scheelite-type neodymium orthoarsenate / Boltzmann equation in r2SCAN / off-diagonal fraction κ_OD/κ_L at room temperature (BTE, r2SCAN): 2.70 % / anisotropy factor κ_lat(max)/κ_lat(min) at room temperature from the BTE with the r2SCAN meta-GGA: 1.38 / 300 K lattice thermal conductivity (LTC) in the lowest-κ direction from r2SCAN Boltzmann transport calculations: 6.83 W/m·K / mean relative phonon linewidth at room temperature (BTE, r2SCAN): 1.16 % / mean phonon thermal conductivity at room temperature calculated with the r2SCAN functional: 8.55 W/m·K
rock-salt burnt lime / r2SCANh, of the electrons alone, at long wavelengths / birefringence Δn: 0.000 / index of refraction: 1.837; vs observed: refractive index 1.837 (at 600 nm)
ordered Na0.75Li0.25GaSi2O6 in P2, no. 3 / r²SCAN / calculated E_P at the smallest direct gap: 1.53 eV
ordered Zr0.5Ti1.5InN in P3m1, no. 156 / r²SCAN / crystallographic density D_x: 6.76 g/cm³ / energy above the convex hull of competing phases: 20 meV atom⁻¹ / cohesive energy of the solid: 5.46 eV per atom / Fermi-level density of states: 0.45 per eV per atom
BaMg2Sb2O8 in R-3, no. 148 / r²SCAN / lattice thermal conductivity along the most conductive direction at room temperature (BTE, r2SCAN): 1.41 W/m·K
Na2Se2O7 in P-1, temperature: 300 / Boltzmann equation in PET-MAD, on a structure that the potential relaxed and DFT didn't / coherence fraction κ_C/κ_L at room temperature (MLIP, BTE): 36.00 % / four-phonon scattering fraction for heat-carrying phonons at room temperature (BTE, MLIP): 23.0 % / phonon mean free path at 50% cumulative lattice thermal conductivity at room temperature (BTE, machine-learning potential): 4.9 nm / lattice contribution to the a-axis thermal conductivity at room temperature (MLFF + BTE): 0.80 W/m·K / lattice thermal conductivity κ_b at room temperature from BTE calculations with an ML potential: 1.03 W/m·K / c-axis lattice thermal conductivity at room temperature from the Boltzmann transport equation with a machine-learned potential: 1.02 W/m·K
Sc6Sn2O in Fm-3m, no. 225 / r²SCAN / crystallographic density D_x: 4.83 g/cm³ / energy above the convex hull of competing phases: 47 meV atom⁻¹ / cohesive energy of the solid: 4.83 eV per atom / Fermi-level density of states: 0.53 per eV per atom
BaSrSmSbO6 in F-43m / HSE (remark: 4f levels left out) / calculated E_g^dir: 5.45 eV
Na5BiO5 in C2/m, no. 12 / AMSET (on r2SCAN's bands) / electron mobility (μ_e) in the PD: 47.7 cm²/(V s) / hole mobility in the photodiode: 1.1 cm²/(V s)
Sc2NS in P63/mmc / GGA-PBEsol / square-wire resistivity ρ (w = 8 nm, T = 300 K): 22.8 μΩ-cm
Ni3AlO6 in P2_1/m, no. 11, gap: own, wavelength: 365, period: 100, width: 30, height: 150 / r2SCAN, with independent particles / 365 nm refractive index (RI) of the film: 2.28 / extinction coefficient k of the film at 365 nm: 1.49
BaAg2SiS4 in I-42m / r2SCAN+rVV10 / mean atomic volume: 22.6 Å³ per atom